Na₄AuTeO₆ in C2/m, #12 was studied in r2SCAN, where its site magnetic moment (max.) equals 0.41 Bohr magnetons, its spontaneous magnetization equals 0.00 T and its ferromagnetic stabilization energy relative to the lowest competing magnetic order equals -70 meV per magnetic atom.
Within PBE, Gd6Co2Sn in Immm is found to have a volumetric mass density of 8.39 g/cc, a formation energy ΔEcp relative to the most competing phases of 21 meV/atom, a cohesive energy (E_coh) of 4.23 eV per atom and a density of states at the Fermi energy of 0.76 per eV per atom.
Tl₂SrCl₄ in P4/mmm, #123 was studied in r2SCAN+rVV10, where its heat of formation equals -1.9 eV per atom.
Within HSE06, Ag2YBiS4 in R-3m is found to have a computed band gap of 1.5 eV.
Zn₃MnTe₄ in P-43m, #215 was studied in HSE06, where its computed band gap equals 2.4 eV.
Bi(N₃)₃ in P-1, #2 was studied in r2SCAN+rVV10, where its volumetric mass density equals 4.14 g/cc, its formation energy ΔEcp relative to the most competing phases equals 567 meV/atom and its cohesive energy (E_coh) equals 4.05 eV per atom.
ZrTiAl in P63/mmc was studied in r2SCAN, where its volume per atom equals 19 Å³/atom.
CdGeO₃ in C2/c, #15 was studied in r2SCAN, where its volumetric mass density equals 5.94 g/cc, its formation energy ΔEcp relative to the most competing phases equals 5 meV/atom and its cohesive energy (E_coh) equals 4.33 eV per atom. In experiments on CdGeO3 (C2/c), the density is 5.7 g/cm³ (diopside type, direct density measurement).
La₂CoMnO₆ in C2/m, #12 was studied in r2SCAN+U, where its volumetric mass density equals 6.87 g/cc.
Within PBE, alpha-FePO4 in P3121 is found to have a volumetric mass density of 2.77 g/cc and a cohesive energy (E_coh) of 5.31 eV per atom. When it is measured, the density is 3.02 g/cm³ (α, trigonal).
CaBiO₂Cl in P2₁/m, #11 was studied in r2SCAN+rVV10, where its heat of formation equals -2.3 eV per atom.
Within r2SCAN, LiAlO₂ in Fd-3m, #227 is found to have a volumetric mass density of 3.46 g/cc and a cohesive energy (E_coh) of 5.67 eV per atom. In the lab, LiAlO2 (γ-NaAlO2 type, P41212) shows a density of 2.56 g/cm³.
Within r2SCAN, NiAs-type BaO in P6₃/mmc, #194 is found to have a net magnetic moment μ of 0.0 μB per atom.
Within r2SCAN+rVV10, Bi₂ThO₄F₂ in I4/mmm, #139 is found to have a net magnetic moment μ of 0.0 μB per atom.
Cs3Co2O5 in P212121 was studied in r2SCAN+U, where its site magnetic moment (max.) equals 2.88 Bohr magnetons, its spontaneous magnetization equals 0.06 T and its ferromagnetic stabilization energy relative to the lowest competing magnetic order equals -228 meV per magnetic atom.
Within r2SCAN+rVV10, GdPtCu₂Zn₂ in Amm2, #38 is found to have a volume per atom of 16 Å³/atom.
Within r2SCANh, Zn2Si2AsP3 in Pc is found to have a net magnetic moment μ of 0.0 μB per atom.
Ca₂Zr₅O₁₂ in P-1, #2 was studied in PBE, where its net magnetic moment μ equals 0.0 μB per atom.
KScBr₄ in P2/c, #13 was studied in r2SCAN, where its heat of formation equals -2.0 eV per atom.
S₃Cl₄O₄ in P1, #1 was studied in the learned potential PET-MAD, at its own relaxed structure and not DFT's, where its MLIP-relaxed volume equals 27.42 Å³/atom, its MLIP formation energy (MLIP-relaxed structures) equals -0.655 eV per atom and its formation energy with respect to competing phases, with relaxations and energies from the same ML interatomic potential equals 99 meV/atom.
Within PBE, LiAl₂B₂ in P3m1, #156 is found to have a volume per atom of 12 Å³/atom.
Within r2SCAN, Tl₄CdTe₃ in I4/mcm, #140 is found to have a heat of formation of -0.3 eV per atom.
Within HSE06, Cs₂KBi in P6₃/mmc, #194 is found to have a computed direct band gap of 0.62 eV.
Within PBE, SrAuAl₂Si in I4mm, #107 is found to have a net magnetic moment μ of 0.0 μB per atom.
Within r2SCAN, Heusler ErPd₂Sn is found to have a volume per atom of 19 Å³/atom. When it is measured, the volume is 18.73 Å³/atom (diffraction).
PN2 in Pa-3 was studied in PBE, where its bulk modulus B equals 173 GPa.
Mg₂FeO₄ in C2/m, #12 was studied in r2SCAN+U, where its volume per atom equals 10 Å³/atom.
bunsenite (NiO) was studied in r2SCAN+U+rVV10, where its net magnetic moment μ equals 0.0 μB per atom.
Sr4Fe2O7 in C2/m was studied in r2SCAN, where its site magnetic moment (max.) equals 3.54 Bohr magnetons, its spontaneous magnetization equals 0.00 T and its ferromagnetic stabilization energy relative to the lowest competing magnetic order equals -328 meV per magnetic atom.
Within HSE06, BaTa₂WSe₆ in P6₃22, #182 is found to have a computed band gap of 1.4 eV.
Within r2SCAN+U, Al₃MoO₆ in R-3, #148 is found to have a net magnetic moment μ of 0.0 μB per atom.
Ac₂NiCrO₆ in C2/m, #12 was studied in r2SCAN+U, where its volume per atom equals 12 Å³/atom.